{"formula": "Sc2GeTiO7", "sg": "#8", "xc": "r²SCAN", "average distance from the Ti site to its 4 nearest neighbors [Å]": 1.832}
{"formula": "rock-salt VO", "sg": "Fm-3m", "case": "on the lattice of VN", "xc": "LDA", "magnetic moment [Bohr magnetons per atom]": 0.00}
{"formula": "ordered InAs0.25Sb0.75", "sg": "#160", "xc": "SevenNet-0 (machine-learned potential)", "V/N [Å³ per atom]": 34.8}
{"formula": "AuPdNi2", "sg": "#119", "xc": "EAM (force field)", "remark": "without LO-TO splitting", "highest-frequency Γ mode without LO–TO splitting [cm-1]": 213}
{"formula": "SnSi5C6", "sg": "#156", "xc": "PBE0@PBE", "computed VBM–CBM gap [eV]": 2.28}
{"formula": "CaTiO2Te", "sg": "P3m1", "case": "+4.5% shear strain between [0001] and [1-100]", "xc": "BLYP", "DOS near EF (about ±0.2 eV) [states/eV per atom]": 0.227}
{"formula": "ordered Ta0.5Nb0.5C", "sg": "#187", "xc": "MACE-MPA-0 (machine-learned potential)", "enthalpy of formation [eV/atom]": -0.22}
{"formula": "InGaSe2", "sg": "P-3m1", "case": "+2.4% biaxial strain in the (0001) plane", "xc": "r2SCAN+rVV10", "remark": "without LO-TO splitting", "highest-frequency Γ mode without LO–TO splitting [cm-1]": 262}
{"formula": "MnTe", "sg": "P63/mmc", "case": "-1% biaxial strain in the (0001) plane", "xc": "r²SCAN", "remark": "doubtful: the result may owe much to the strain of another method's geometry", "DOS near EF (about ±0.2 eV) [states/eV per atom]": 0.038, "largest local magnetic moment (spin contribution) [μB]": 4.086, "experiment": "MnTe (P63/mmc): ordered moment 4.62 μB (for Mn, at 2 K, by neutron diffraction, on a single crystal)"}
{"formula": "Li4TeSeO8", "sg": "Amm2", "case": "+3% biaxial strain in the (001) plane", "xc": "SCAN", "remark": "doubtful", "hole effective mass (harmonic mean over directions) [m₀]": 3.092}
{"formula": "MgTiCl3", "sg": "#63", "case": "with the lattice vectors of MgZrCl3", "xc": "PBE", "DOS near EF (about ±0.2 eV) [states/eV per atom]": 0.573, "near-EF spin polarization [%]": 74.44, "largest local magnetic moment (spin contribution) [μB]": 1.859}
{"formula": "Al2NP", "sg": "#156", "case": "-0.75% (0001) biaxial strain", "xc": "HSE06+D3(BJ)", "computed VBM–CBM gap [eV]": 0.16}
{"formula": "W3Ag", "sg": "#10", "xc": "PET-MAD-S 1.6 (machine-learned potential)", "lowest optical phonon frequency at Γ (imaginary shown as negative) [cm-1]": 73.81}
{"formula": "CoNiGeSi", "sg": "#99", "case": "+3% (100) biaxial strain", "xc": "PET-OMat-S (machine-learned potential)", "E(ε) − E(0) [meV/atom]": 7.647, "mean biaxial stress (tension positive) [GPa]": 3.405}
{"formula": "Rb3NaNi2F8", "sg": "P-3m1", "xc": "r²SCAN", "largest local magnetic moment (spin contribution) [μB]": 1.740}
{"formula": "InNbO4", "sg": "#115", "case": "at a pressure of 2 GPa", "xc": "PBE", "hole effective mass (harmonic mean over directions) [m₀]": 1.529}